compound; space group; system; functional; mean atomic volume [A^3/atom]; expt.
InAl3As3P; Amm2; -; r2SCAN meta-GGA; 24; -
BiTaLi₂Se₆; R3̄, No. 148; -; PET-OMat-S (machine-learned potential); 24; -
CdPb₃Te₄; P4̄3m, No. 215; -; r2SCAN meta-GGA; 45; -
In₅Al₃Pd₂Ce; Cm, No. 8; -; PET-OMat-S (machine-learned potential); 22; -
PdCuSn4; P4/mmm; -; r2SCAN+SOC; 22; -
MoPtCo; Cmmm; -; HISS+SOC; 14; -
chloranil (C₆Cl₄O₂); -; -; vdW-DF-C09; 15; volume 17.01 Å³/atom (100 K, diffraction)
C6H4INO; P21; -; r2SCAN+D3(BJ); 13; -
Co3PdNi4; C2/m; at 10 GPa; DFT (PBEsol); 11; -
Sn₃P₄; P4̄3m, No. 215; -; r2SCAN meta-GGA; 25; -
Cu₅W; Amm2, No. 38; -; r2SCAN meta-GGA; 12; -
InBN₂; P3m1, No. 156; -; rMS-RPBEl; 11; -
NbMoSe4; Cmm2; -; SCAN+rVV10; 21; -
NbZrC₂; P6̄m2, No. 187; at p = 5 GPa; DFT-LDA; 11; -
TaNbCo2Al4; P-4m2; -; OFR2; 14; -
TiZrThO₆; Cm, No. 8; +0.8% uniaxial strain parallel to [100]; MACE-MPA-0 (machine-learned potential); 14; -
NiAu₂Cr; I4̄m2, No. 119; -2.4% uniaxial strain parallel to [110]; MACE-MPA-0 (machine-learned potential); 15; -
NiAs-type BeSe; -; at p = 6 GPa; DFT (PBEsol); 14; -
Zn₂CuPdBa₄; P6̄m2, No. 187; -; vdW-DF2; 39; -
L12 GaFe₃; Pm3̄m, No. 221; -1.5% uniaxial strain parallel to [111]; DFT-LDA; 11; unstrained GaFe3 (Pm-3m): volume 12.45 Å³/atom (diffraction)
HfVS2Se2; P-3m1; -; rVV10; 22; -
Al₄Pt₂W₂Nb; C222, No. 21; -; r2SCAN meta-GGA; 16; -
InCsS₂; R3̄m, No. 166; -; r2SCAN meta-GGA; 27; -
akimotoite (MgSiO₃); -; under biaxial strain of +1.5% in the (112̄0) plane; PET-OMAD-S+D3(BJ) (machine-learned potential); 9; unstrained MgSiO3 (R-3): volume 8.75 Å³/atom (diffraction)
PbTi2RuO6; Fm-3m; at 8 GPa; MACE-MPA-0 (machine-learned potential); 12; -
In₂Au₂AgNi; P3m1, No. 156; -; HSE06 hybrid DFT; 18; -
KScBi2O6; R3; R3 order with 38% unlike pairs; SevenNet-l3i5 (machine-learned potential); 15; -
anatase TiO₂; I4₁/amd, No. 141; under biaxial strain of -1% in the (001) plane; DFT (PBEsol); 11; unstrained TiO2 (I41/amd): volume 11.35 Å³/atom (298 K, diffraction)
Pb₉Sn₂Si₅; R3m, No. 160; -; PET-OMat-S (machine-learned potential); 29; -
Au2CdSiS2Se2; Fmm2; -; HSE06 hybrid DFT; 24; -
PdHf; P4/nmm, No. 129; under biaxial strain of -1.5% in the (110) plane; r2SCAN meta-GGA; 18; -
In2GaAlN4; Amm2; -0.5% uniaxial strain along [100]; DFT (PBEsol); 13; -